Calculated properties

Crystal, Space group, Theory, V/N [Å^3/atom], observed
quartz-type germanium dioxide, -, SevenNet-l3i5+D3(BJ) (machine-learned potential), 13.8, "volume 13.54 Å³/atom (298 K, diffraction)"
BiZrSrKO6, F-43m, SevenNet-0 (machine-learned potential), 14.9, -
rock-salt titanium nitride, Fm-3m, r²SCAN, 9.5, volume 9.49 Å³/atom (diffraction)
Al2W3Nb3, Pmm2, GGA-PBEsol, 16.0, -